Calculated properties

| formula | space group | case | functional | result | experiment |
|---|---|---|---|---|---|
| silver bismuth sulphide | No. 227 | - | DD-r2SCANH with spin-orbit coupling | calculated band gap 0.9 eV | AgBiS2 (phase not stated): band gap 0.9 eV (reflectivity) |
| CsAuO | No. 139 | - | r2SCAN+rVV10 | volume 26 Å³/atom | volume 26.54 Å³/atom (diffraction) |
| RhAu2Zn2 | No. 139 | - | r2SCAN | volume 15 Å³/atom | - |
| Ti6Al2H | No. 225 | - | r2SCAN | formation energy -0.3 eV/atom | - |
| VMoRe2 | Fm-3m | - | r2SCAN | density 14.81 g/cm³; energy above competing phases 46 meV/atom; cohesive energy 6.53 eV/atom; states at Fermi level 0.79 per eV per atom | - |
| MgRh3 | Pm-3m | - | r2SCAN | calculated band gap 0.0 eV | - |
| CoPd3Sn4 | No. 6 | - | r2SCAN | magnetic moment 0.0 μB/atom | - |
| Pt2GaI7 | I41 | compare: mixture | PBEsol | volume in PBEsol 38.83 Å³ per atom; formation energy in PBEsol -0.192 eV per atom | - |
| ZnNiMnF6 | P42nm | - | r2SCAN+U | spin polarisation of a current along its best direction 0.0 %; largest altermagnetic splitting 0.00 eV; mean altermagnetic splitting 0.000 eV; lead of the best altermagnetic order over the best other -0.8 meV per magnetic atom | - |
| caesium hydrogen sulphate | No. 1 | - | r2SCAN | electronic permittivity by r2SCAN 2.20 | - |
| indium(II) bromide | No. 88 | - | r2SCAN | density 4.23 g/cm³; energy above competing phases 24 meV/atom; cohesive energy 2.61 eV/atom | InBr2 (orthorhombic, Pnna): density 4.22 g/cm³ (298 K) |
| thallium monobromide | No. 109 | - | rev-vdW-DF2 | density 6.57 g/cm³ | TlBr (cubic, Pm-3m): density 7.5 g/cm³ |
| LiMnS2 | No. 122 | - | r2SCAN+rVV10 | volume 19 Å³/atom | - |
| NaMg2PCl2 | P-3m1 | - | G0W0@r2SCAN, before the exciton | calculated band gap by G0W0, before the exciton 4.12 eV | - |
| Tl2SiCl6 | Fm-3m | - | r2SCAN+rVV10 | magnetic moment 0.0 μB/atom | - |
| CaLaYO4 | Cmc21 | - | r2SCAN | volume 15 Å³/atom | - |
| ZrNbF6 | Fm-3m | - | PBEsol | width W of the frontier d bands 0.65 eV; strongest hopping in the frontier d bands 0.083 eV; spread of the frontier d orbitals' levels 0.00 eV | - |
| SrCaPb | No. 62 | - | HSE06 | calculated band gap 0.7 eV | - |
| NiCr(CN2)2 | Pnnm | - | r2SCAN+rVV10 | volume 10 Å³/atom | - |
| Ac2Ti2As2O3 | No. 139 | - | r2SCAN | bulk modulus 91 GPa | - |
| Cu3Au-type TiZn3 | - | spin-unpolarized | r2SCAN | formation energy -0.2 eV/atom | - |
| Al2(BO3)F3 | No. 155 | - | HSE06 | formation energy -2.9 eV/atom | - |
| SrPd2AlGe | No. 107 | - | r2SCAN | volume 20 Å³/atom | - |
| Y3Ni2 | No. 65 | spin-unpolarized | r2SCAN | shear modulus 19 GPa; Young's modulus 51 GPa | - |